Simulation summary

A15 V3Ir
functional: HSE06
density of states N(E) averaged over approximately EF ± 0.4 eV: 0.406 states/eV per atom

YPt4Ge, (001) film, about 14 Å thick (on the ordered crystal's own axes), with Lu for the outermost Y
functional: PBEsol
average nearest-neighbor distance ⟨dNN⟩: 2.577 Å
distance between the outermost atomic planes: 11.42 Å
dNN between a substituted site and the rest of the film: 2.744 Å

LiCoPO4 (C2/c), neutral O vacancy (3-fold site), 42-atom cell
functional: r2SCAN
remark: doubtful: the result may have an error that comes from the set-up or the analysis
average outward movement of the atoms coordinating the defect site: -0.186 Å

HfAu4Ga(100) surface (Cmmm), 4.9 Å thick film
functional: r2SCAN+SOC
remark: doubtful: it includes the strain energy of another functional's geometry
surface energy γ: 0.99 J/m²

Cu2SiS3 (Fdd2), substitutional O on the S site (site 3 of 3), 1 out of 12
functional: HSE06
calculated max. energy gap near EF: 2.122 eV
calculated HOMO-LUMO energy gap ΔEHL: 2.122 eV
experiment: undoped Cu2SiS3 (Cc): band gap = 2.56 eV (powder)

Ga5AlN3As3 (P31m)
functional: PBEsol
density of states N(E) averaged over approximately EF ± 0.4 eV: 0.155 states/eV per atom

ScAs3S6 (P2_1/m), substitutional Si on the As site (site 3 of 3), 1 out of 12
functional: rVV10
energy of substitution: 0.01 eV

BaCa2Au2(010) surface (Cmc2_1), 14.6 Å thick film
functional: HSE03+SOC
calculated Eg: 0.00 eV

PdAu4In (C2/m)
functional: r2SCAN
density of states N(E) averaged over approximately EF ± 0.2 eV: 0.291 states/eV per atom

Ti2Co2Pd (P4/mbm), (101) surface, 9.3 Å film
functional: r2SCAN
E_vac − EF: 3.87 eV

Hf5Ti2C3N4 (R3m)
functional: PET-OMAD-S (machine-learned potential)
elastic stiffness constant C44: 188.8 GPa
Poisson's ratio from the Hill-averaged bulk and shear moduli: 0.225

Ga2AlN2As (Pm), neutral Al-on-Ga antisite (site 3 of 4), supercell size: 24 atoms
functional: r2SCAN+D4
density of states N(E) averaged over approximately EF ± 0.4 eV: 0.065 states/eV per atom

Ni3Fe3Cu2 (Cmmm)
functional: PET-OMat-S (machine-learned potential)
remark: doubtful: the cell and its end members may not have kept one structure
formation energy referenced to the Cmmm phases of Ni3Cu5 and Ni3Fe5: 25.97 meV atom⁻¹

Ru2RhNi2Al5(110) surface (P4mm), 4.2 Å thick film
functional: HSE06
density of states N(E) averaged over approximately EF ± 0.2 eV: 0.381 states/eV per atom

Sc9ZrAl2 (P4/mmm)
functional: SCAN+rVV10
density of states N(E) averaged over approximately EF ± 0.4 eV: 1.249 states/eV per atom

Sr6Pt2Au(11-20) surface (P-31m), 7.4 Å thick film
functional: HISS
remark: doubtful: it includes the strain energy of another functional's geometry
surface energy γ: 0.58 J/m²